Computed values

According to HSE03, TiNbPb₂O₆ (space group P4/mmm, No. 123) (remark: doubtful: a missing or small moment may come from starting with too little spin, or none) has a highest spin moment of any atom of 0.000 μ_B. At the AM05 level, VHfO₄ (space group P-4m2, No. 115) shows a highest spin moment of any atom of 1.023 μ_B. According to GGA-PBE, Cr₂AlCuS₆ (space group R3, No. 146) has a highest spin moment of any atom of 2.450 μ_B. At the LDA+U level, a 2D sheet of VTiO₄ (+1.6% biaxial strain in its plane) (remark: doubtful: the cells may be in different spin or electronic states, so their differences needn't come from the stated change) shows a highest spin moment of any atom of 1.097 μ_B. When AgCrS2 (R3m) is measured, the ordered moment is 2.66 μB (for Cr, at 1.5 K, by neutron diffraction, on a powder). According to LDA (VWN), silver chromium disulfide (AgCrS₂) (space group R3m, No. 160) has a highest spin moment of any atom of 2.695 μ_B. At the GGA-PBE level, NiMg₁₂GeSi₄ (space group P-62m, No. 189) shows a highest spin moment of any atom of 0.000 μ_B. As measured, unstrained CuCrS2 (R3m) has an ordered moment of 2.37 μB (for Cr, by neutron diffraction). At the LAK level, copper chromium disulfide (CuCrS₂) (space group R3m, No. 160) (+3% biaxial strain in the (0001) plane, other dimensions held) shows a highest spin moment of any atom of 3.095 μ_B. At the GGA-PBEsol level, FeRuBi₂O₆ (space group R3, No. 146) (-2% biaxial strain in the (11-20) plane) shows a highest spin moment of any atom of 3.568 μ_B, a strain energy of 3.528 meV per atom and a ⟨σ∥⟩ (tension positive) of -2.215 GPa. According to r²SCAN, ZrVF6 (space group Fm-3m) has a highest spin moment of any atom of 2.655 μ_B. According to r²SCAN, HgCrSbO4 (space group Pnma) has a highest spin moment of any atom of 3.520 μ_B. According to PBE+U, LiYCr3O8 (space group P3m1) has a highest spin moment of any atom of 2.220 μ_B. At the PBE+U level, SrEu₂Ge₃O₉ (space group C2/c, No. 15) shows a highest spin moment of any atom of 6.730 μ_B. At the HSE level, CrZrN₂ (space group P4/mmm, No. 123) shows a highest spin moment of any atom of 2.745 μ_B. At the GGA-PBEsol level, Al₂NiTi (space group Fm-3m, No. 225) (at 4.5 GPa) (remark: doubtful) shows a highest spin moment of any atom of 0.120 μ_B. According to GGA-PBE, LaFe9Ga4B (space group I4/mcm) has a highest spin moment of any atom of 2.230 μ_B. At the r²SCAN level, CuLi₂F₄ (space group P2₁/c, No. 14) shows a highest spin moment of any atom of 0.746 μ_B. At the PBE+U level, Li₂GeVO₄ (space group Pmn2₁, No. 31) shows a highest spin moment of any atom of 2.700 μ_B. At the GGA-PBE level, Fe₇Mn₆Mo₄C₅ (space group Cm, No. 8) shows a highest spin moment of any atom of 2.440 μ_B. At the rev-vdW-DF2 level, VWSeTe₃ (space group P3m1, No. 156) shows a highest spin moment of any atom of 0.823 μ_B. At the PBE+U level, FeZnRbF₆ (space group Imma, No. 74) shows a highest spin moment of any atom of 4.420 μ_B. At the r²SCAN level, Mn₂Mg₃O₇ (space group Cmc2₁, No. 36) shows a highest spin moment of any atom of 2.900 μ_B. At the PBEsol+U level, Ni₄MgSrO₈ (space group I-4m2, No. 119) (spins alternating (110) planes) shows a highest spin moment of any atom of 0.875 μ_B. According to GGA-PBE, MnSc₃Ge₃ (space group Pnma, No. 62) has a highest spin moment of any atom of 2.640 μ_B. According to GGA-PBEsol, MnCdTe₂ (space group Cmmm, No. 65) (+2% biaxial strain in the (100) plane, other dimensions held) has a highest spin moment of any atom of 4.457 μ_B.